Computed values

1. rock-salt hafnium carbide (001) surface in Fm-3m, film thickness 9.3 Å: PBE calculated E_gap 0.0 eV
2. Sr3Ti2SnO9 in P4/mmm, F substitutional on O (FO) (site 1 of 4), 1-in-18 replacement: PBE (remark: doubtful: the moment doesn't fit the electron count, so bands are partly filled on this k-mesh) total magnetization of the cell 0.660 μ_B, highest spin moment of any atom 0.138 μ_B
3. ZrN in P63/mmc, Ti substituting for Zr, 1 in 18: r²SCAN substitution energy E_sub 0.6 eV
4. lanarkite (Pb2SO5): PBEsol me* 0.58 mₑ
5. InGa3Al2N6 in Cm, neutral vacancy on the Ga sublattice (VGa) (site 3 of 3), 36-site supercell: r²SCAN average outward breathing displacement of the defect's nearest neighbours 0.241 Å, maximum host-atom displacement 0.266 Å
6. HgZnSiSe4 in I-4, neutral Si-on-Se antisite defect (SiSe), 35-atom supercell, referenced to the pure elements: MACE-MPA-0 (machine-learned potential) defect formation enthalpy ΔHf 2.3 eV
7. LiGeTaO5 in C2/c, neutral Ta-on-Ge antisite defect (TaGe), 32-site supercell: PBEsol average outward breathing displacement of the defect's nearest neighbours 0.100 Å, maximum host-atom displacement 0.145 Å
8. sinoite (disilicon dinitride oxide), Ga substitutional on Si (GaSi), 1-in-12 replacement: HSE06 calculated max. energy gap near EF 5.624 eV, calculated occupied-unoccupied gap 0.227 eV, total magnetization of the cell 0.998 μ_B, highest spin moment of any atom 0.227 μ_B
9. In2BPSb2 (11-20) surface in P3m1, film thickness 8.4 Å: PBE+D3(BJ) (remark: doubtful: it includes the strain energy of another functional's geometry) surface energy per unit area 0.5 J m-2
10. ThCoSi3 in I4mm, Al substituting for Si (5-fold site), 1 in 15: PBEsol mean density of states in a window of roughly ±0.4 eV centred on EF 0.402 states/eV per atom
11. beta-GaSe in P63/mmc, sheet, 2 layers: PBE+D3(BJ) ionisation energy 5.5 eV; vs measured: GaSe (phase not stated): ionisation energy 5.4 eV
12. hcp Mg in P63/mmc, (0001) surface, 12.8 Å film: LDA work function φ 3.8 eV; vs measured: work function 3.84 eV (hcp, (0001) face)
13. B2NP in R3m, (11-20) surface, 5.8 Å film: vdW-DF-cx CBM depth below vacuum 4.3 eV
14. HfTiW4 in F-43m, Nb substituting for W, 6.25% Nb: r²SCAN mean density of states in a window of roughly ±0.4 eV centred on EF 0.464 states/eV per atom
15. rock-salt AgCl in Fm-3m, (001) surface, 8.2 Å film: TPSS CBM depth below vacuum 4.2 eV; vs measured: AgCl (Fm-3m): electron affinity 3 eV
16. WSSe in Pm, neutral vacancy on the S sublattice (VS) (site 2 of 4), 24-site supercell: GFN1-xTB (tight binding) (remark: doubtful: it relaxed to a cell whose proportions differ from the given one's by over 8%) calculated max. energy gap near EF 0.291 eV, calculated occupied-unoccupied gap 0.291 eV; vs measured: WSSe (P3m1): optical gap 1.9 eV (film, 1 layer, 0 K, photoluminescence)
17. BeZn2S2Te (010) surface in Imm2, film thickness 5.9 Å: HSE06@PBE calculated Eg (direct) 2.455 eV
18. Bi3SbS2Te4 in Cm, sheet, 1 layer: rev-vdW-DF2 (remark: doubtful) CBM depth below vacuum 4.6 eV
19. WMoSeSTe2 in P3m1, neutral W-on-Te antisite (site 1 of 4), 36-atom cell: rev-vdW-DF2 average outward breathing displacement of the defect's nearest neighbours -0.203 Å, maximum host-atom displacement 0.205 Å
20. GeSiO4 (010) surface in P21/c, film thickness 6.5 Å: HSE06@PBE ionisation energy 9.9 eV
21. In2GaP3 (100) surface in Imm2, film thickness 4.0 Å: GLLB-SC calculated Eg (direct) 3.121 eV
22. rutile-type zirconia (100) surface, film thickness 9.7 Å: PBEsol CBM depth below vacuum 3.6 eV; vs measured: ZrO2 (phase not stated): electron affinity 2.5 eV
23. AgIn (11-20) surface in P-6m2, film thickness 9.5 Å: PBEsol mean density of states in a window of roughly ±0.2 eV centred on EF 0.344 states/eV per atom
24. Li3BaGaTe4 in P-43m, neutral vacancy on the Li sublattice (VLi), 36-atom supercell, referenced to the pure elements: PBEsol defect formation enthalpy ΔHf 1.2 eV
25. rock-salt PbS in Fm-3m, (001) surface, 14.6 Å film: PBE (remark: doubtful: it includes the strain energy of another functional's geometry) surface energy per unit area 0.2 J m-2
26. WMoS2Te2 in Cm, sheet, 2 layers: rev-vdW-DF2 calculated E_gap 1.2 eV
27. Sc3CuS3TeSe in P-6: PBE B0 41 GPa
28. TiAs in P63/mmc, (11-20) surface, 7.2 Å film: r²SCAN work function φ 4.4 eV
29. Bi4Sb2Te9, sheet: r²SCAN+rVV10 ionisation energy 5.4 eV
30. SiGe3O8 in P3m1: r²SCAN+D3(BJ) calculated E_gap 4.4 eV
31. Cd2STe in R3m, neutral H in an interstitial position (H_{i}), 28-site supercell: PBEsol maximum host-atom displacement 0.926 Å
32. BaSnPCl in R3m, sheet, 1 layer: HSE06 (remark: doubtful) CBM depth below vacuum 3.4 eV